AgMn3N (P-4m2) / MACE-MPA-0 (machine-learned potential) (remark: doubtful) / volume: 12.4 Å³/atom [lab value: AgMn3N (Pm-3m): volume = 12.99 Å³/atom (diffraction)]
TiHfO4 (Cmmm) / PET-OMat-S (machine-learned potential) / volume: 11.7 Å³/atom
sudburyite (PdSb) (P63/mmc), +1.5% biaxial strain in the (10-10) plane / MACE-MPA-0 (machine-learned potential) / volume: 21.4 Å³/atom [lab value: unstrained PdSb (P63/mmc): volume = 20.10 Å³/atom (diffraction)]
Al2BaO6Sn (P4/mmm) / DFT (PBE) / volume: 11.1 Å³/atom
C2Ge2Si3Ta (Cm) / DFT (PBE) / volume: 14.7 Å³/atom
magnesium hafnate (Cm) / DFT (PBE) / volume: 11.0 Å³/atom
ordered Ba0.5Sr0.5TiO3 (Cm), +2% biaxial strain parallel to (001) / DFT (PBEsol) / volume: 12.5 Å³/atom
ordered InTe0.5Se0.5 (R3m) / PET-OMAD-S+D3(BJ) (machine-learned potential) / volume: 29.9 Å³/atom
ordered In0.5Ga0.5S (P-6m2) / DFT-LDA / volume: 22.5 Å³/atom
HfO4Sn (Cmmm), -0.5% biaxial strain parallel to (001) / DFT (PBE) / volume: 12.6 Å³/atom
ordered Si0.5Sn0.5 (P63mc), P = 6 GPa / CHGNet 0.3.0 (machine-learned potential) / volume: 25.5 Å³/atom
Pd4Si3V2 (Amm2) / DFT (PBE) / volume: 14.3 Å³/atom
hcp cobalt metal / DFT (PBEsol) / volume: 10.4 Å³/atom [lab value: volume = 11.07 Å³/atom (diffraction)]
AlKSTe (Pmm2), P = 3 GPa / PBE+D4 / volume: 29.3 Å³/atom
Ge3LaPd2 (P6/mmm) / DFT (PBEsol) / volume: 18.5 Å³/atom
half-Heusler titanium cobalt antimonide (F-43m), P = 6 GPa / LDA+U+SOC / volume: 15.2 Å³/atom